Calculated properties

When S6 Se1 Sn4 Te1 (space group Cm) is calculated with HSE06@PBE, the computed bandgap is 0.8 eV.

When GeSiCSn (space group R3m) is calculated with PBE+D3, the computed bandgap is 0.0 eV.

We ran r2SCAN on Co1 Mn1(11-20) surface (space group P-6m2) (7.3 Å film) and found that its computed bandgap is 0.0 eV.

We ran HSE06@PBE on the (010) surface of CdZnSe2 (space group Pmc21) (7.2 Å film) and found that its computed bandgap is 2.4 eV. Experimentally, bulk CdZnSe2 (alloy, F-43m) has a band gap of 2.1 eV (experimental value quoted from Adachi's 2009 compilation).